First-principles data

Compound	Symmetry	System	Theory	Cell volume per atom [Å³ per atom]	experimental value
Hf3ZrCN3	R3m, No. 160	uniaxially strained by -0.5% along [0001]	PET-OMat-S (machine-learned potential)	12	-
MgPbF6	P4/mmm	at 4.5 GPa	MACE-MPA-0 (machine-learned potential)	18	MgPbF6 (R-3) at ambient pressure: volume = 13.88 Å³/atom (diffraction)
CrHf4NbN6	P-3m1, No. 164	uniaxially strained by -1.2% along [0001]	PET-OMat-S (machine-learned potential)	11	-
Sr3Ru2S7	C2/m	at 1 GPa	PET-OMat-S (machine-learned potential)	22	-